Experimentally, C6O2F4 (P21/c) has a volume of 12.27 Å³/atom (100 K, diffraction). Within r²SCAN+rVV10, tetrafluorobenzoquinone in P2<sub>1</sub>/c is found to have an average volume per atom of 11.4 Å³/atom.

Li<sub>4</sub>V<sub>5</sub>O<sub>10</sub> in P1 was studied in r²SCAN+U, where its highest magnetic moment on any atom equals 1.46 Bohr magnetons, its spontaneous magnetization equals 0.07 T and its energy advantage of parallel spin alignment over the best alternative arrangement equals -26 meV per magnetic atom.

Within r²SCAN+U, wolframite-type NiMoO4 in P2/c (element: Li) is found to have a Li intercalation capacity of 119 mAh/g.

When Ca2ZnSi2O7 (P-421m) is measured, the density is 3.4 g/cm³ (hardystonite). Within r2SCAN, Ca<sub>2</sub>ZnSi<sub>2</sub>O<sub>7</sub> in P-42<sub>1</sub>m is found to have a density of 3.42 g/cm³, an energy relative to competing phases of 8 meV per atom and a cohesion energy of 5.88 eV/atom.